First-principles data

PBEsol run on rhombohedral NaHgN3O6 (space group R3) finished: volume per atom = 14.7 Å³/atom
PET-OMat-S+D3(BJ) (machine-learned potential) run on NaVN2 (space group Fd-3m) finished: ΔE_f = -0.57 eV per atom
SCAN run on rhombohedral Sn4Si3 (space group R3m) (remark: doubtful: it includes the strain energy of another functional's geometry) finished: ΔE_f = 0.20 eV per atom
MACE-MPA-0 (machine-learned potential) run on tetragonal ScMnRuGe2 (space group I-4m2) (remark: without LO-TO splitting) finished: highest-frequency Γ mode without LO–TO splitting = 267 cm-1
HSE06 run on tetragonal Zr8CoNiGa2 (space group P422) finished: ΔE_f = -0.31 eV per atom
optB88-vdW run on monoclinic ordered Hf2.5Zr0.5N (space group C2) finished: DOS within ~0.2 eV of E_F = 0.724 states/eV per atom
SG4 run on anatase-type tin dioxide finished: volume per atom = 13.8 Å³/atom [observed: SnO2 (P42/mnm): volume = 11.92 Å³/atom (diffraction)]
PBEsol run on Sr2CoAl (space group R3m), on the lattice of Sr2PdAl finished: elastic stiffness c13 = 5.63 GPa, elastic stiffness c33 = 18.47 GPa, elastic stiffness c44 = 5.36 GPa, Poisson's ratio from the Hill-averaged bulk and shear moduli = 0.297, isotropic aggregate V_P = 2.801 km/s, transverse elastic wave velocity in the polycrystal = 1.506 km/s
PBEsol run on Ta6W5Ru (space group Immm) finished: ΔE_f = -0.17 eV per atom
PET-OMat-S (machine-learned potential) run on hexagonal VCoGe (space group P6_3mc) (remark: without LO-TO splitting) finished: highest-frequency Γ mode without LO–TO splitting = 286 cm-1
SevenNet-l3i5+D3(BJ) (machine-learned potential) run on rhombohedral ordered In0.75Ga0.25Se0.75S0.25 (space group R3m) finished: lowest zone-center optical phonon frequency (negative if imaginary) = 17.11 cm-1
LC-ωPBE run on monoclinic LuWN3 (space group C2/m) finished: calculated electronic band gap = 6.68 eV